Calculated properties

rocksalt SnP (space group Fm-3m, cubic), uniaxial strain ε = +4.5% along [001]
functional: PET-MAD-S 1.6 (machine-learned potential)
V/N: 22.0 Å³ per atom

AlPO4 (space group I-4, tetragonal), (001)-plane biaxial strain: -0.75%
functional: GLLB-SC
me*: 0.60 mₑ

In6PAs5 (space group P3m1, trigonal)
functional: r2SCAN
V/N: 28.0 Å³ per atom

GaAlCu2O4 (space group P-31m, trigonal)
functional: MACE-MPA-0 (machine-learned potential)
Hill shear modulus: 62.28 GPa
Young's modulus (Voigt–Reuss–Hill average): 163.8 GPa
ω_max(Γ) of the simulation cell: 707.4 cm⁻¹
E − E(P-3m1 ordering): 0.449 meV/atom

Zr3GeO8 (space group I-42m, tetragonal), (001)-plane biaxial strain: +0.8%
functional: LDA
V/N: 10.7 Å³ per atom
experiment: unstrained Zr3GeO8 (I-42m): volume = 10.91 Å³/atom (diffraction)

Cu11Ag3Co2 (space group P3m1, trigonal)
functional: MACE-MPA-0 (machine-learned potential)
Hill shear modulus: 42.77 GPa
Young's modulus (Voigt–Reuss–Hill average): 114.9 GPa
c11: 195.2 GPa
c12: 117.3 GPa
c13: 69.79 GPa
c33: 202.0 GPa

Y2GeSnO7 (space group Cm, monoclinic)
functional: PBE
lattice parameter along the a axis: 6.916 angstrom
b-axis lattice constant: 9.435 angstrom
c: 5.277 angstrom
calculated density: 4.735 g/cc
mean NN distance: 1.923 angstrom
angle β between the conventional lattice vectors a and c: 101.4 deg

GeSiC2 (space group R3m, rhombohedral)
functional: BLYP
reciprocal of the direction-averaged inverse hole effective mass: 0.418 mₑ

TiPbO4 (space group Cmmm, orthorhombic), (001)-plane biaxial strain: +1.2%
functional: LDA
lattice parameter along the a axis: 6.820 angstrom
b-axis lattice constant: 6.843 angstrom
c: 3.104 angstrom
calculated density: 7.315 g/cc
mean NN distance: 1.990 angstrom
d_min(Ti–first shell): 1.956 angstrom

In6As5Sb (space group P3m1, trigonal), (11-20)-plane biaxial strain: -4.5%
functional: LDA
E_strain: 39.30 meV/atom
direction-averaged in-plane stress σip (positive for tension): -4.957 GPa

TiO2 (space group Pca21, orthorhombic), pressure: 10 GPa
functional: Buckingham (force field)
remark: doubtful: this method may have relaxed the cell to another structure than the given one
V/N: 9.0 Å³ per atom
experiment: TiO2 (P42/mnm) at ambient pressure: volume = 10.39 Å³/atom (300 K, diffraction)

α-AlTi3C2, (0001)-plane biaxial strain: -1%
functional: LDA
remark: doubtful: the average over energy may be far from the value at the Fermi level itself, and can even change the other way
density of electronic states g(E) within roughly 0.4 eV on either side of the Fermi level: 0.337 states/eV per atom

LiSbO2 (space group P3m1, trigonal)
functional: r2SCAN+D3(BJ)
remark: doubtful: it relaxed to a cell whose proportions differ from the given one's by over 8%
V/N: 15.7 Å³ per atom

Al2Ga5InTe8 (space group P3m1, trigonal)
functional: PET-OMAD-S+D3(BJ) (machine-learned potential)
remark: without LO-TO splitting
maximum zone-center phonon frequency (no LO-TO splitting): 388 cm⁻¹

AgV2F8 (space group P21/c, monoclinic)
functional: r2SCAN
magnetization M: 0.27 μB/atom

TiHfSe4 (space group P21/c, monoclinic), pressure: 6 GPa
functional: r2SCAN
calculated density: 6.914 g/cc
mean NN distance: 2.503 angstrom
d_min(Ti–any atom): 2.482 angstrom

Mg3V2As3 (space group R32)
functional: PBEsol
density of electronic states g(E) within roughly 0.2 eV on either side of the Fermi level: 0.449 states/eV per atom
spin polarization ratio near the Fermi energy: -9.23 %
highest spin moment of any atom: 1.946 μB

HgPdSr2O4 (space group P4/mmm, tetragonal)
functional: PBE
remark: doubtful: it includes the strain energy of another functional's geometry
formation energy per atom: -1.50 eV per atom

PbCsCl2Br perovskite (space group P4/mmm, tetragonal), uniaxial strain ε = -1% along [100]
functional: PBE
remark: without LO-TO splitting
maximum zone-center phonon frequency (no LO-TO splitting): 118 cm⁻¹

TaNa3S4 (space group P-43m, cubic)
functional: PBEsol
remark: doubtful
softest optical mode frequency at q = 0 (negative if unstable): -30.28 cm⁻¹

VNiSi (space group F-43m)
functional: r2SCAN
density of electronic states g(E) within roughly 0.2 eV on either side of the Fermi level: 1.121 states/eV per atom
average band velocity magnitude at EF: 1.487 10⁵ m/s
spin polarization ratio near the Fermi energy: 96.94 %
highest spin moment of any atom: 0.981 μB

Ga3AlAs4 (space group P3m1)
functional: PBE
V/N: 23.9 Å³ per atom

LiNaB2O4 (space group I-4, tetragonal), uniaxial strain ε = -3.6% along [110]
functional: SCAN
remark: doubtful
reciprocal of the direction-averaged inverse hole effective mass: 4.000 mₑ

V3Cd2O8 (space group C2/m, monoclinic)
functional: PBE+U
lattice parameter along the a axis: 11.07 angstrom
b-axis lattice constant: 6.192 angstrom
c: 4.994 angstrom
angle β between the conventional lattice vectors a and c: 109.9 deg

corundum-type Ta2Mg4O9 (space group P-3c1, trigonal), (11-20)-plane biaxial strain: -2.4%
functional: r2SCAN
me*: 1.10 mₑ

CuAuO4Br2, free-standing 2D crystal
functional: HSE06
conduction band minimum below the vacuum level: 5.87 eV

TaBiPb2O6 (space group Fm-3m, cubic)
functional: HSE06@PBE
calculated energy gap: 1.63 eV

CoRu (space group C2/m, monoclinic)
functional: MACE-MPA-0 (machine-learned potential)
bulk modulus K: 255 GPa

matlockite (PbFCl)
functional: SevenNet-l3i5 (machine-learned potential)
bulk modulus K: 40 GPa

Fe3MnN (space group P4/mmm, tetragonal)
functional: PBEsol
density of electronic states g(E) within roughly 0.2 eV on either side of the Fermi level: 1.124 states/eV per atom
spin polarization ratio near the Fermi energy: -33.37 %
highest spin moment of any atom: 2.949 μB

Al2GaYN4 (space group C2/m, monoclinic)
functional: LDA
calculated energy gap: 1.73 eV

CrGd2SbO7 (space group Imma, orthorhombic)
functional: PBE+U
calculated band gap on the k-point mesh, which may exceed the true gap (0 if below 0.1 eV): 1.77 eV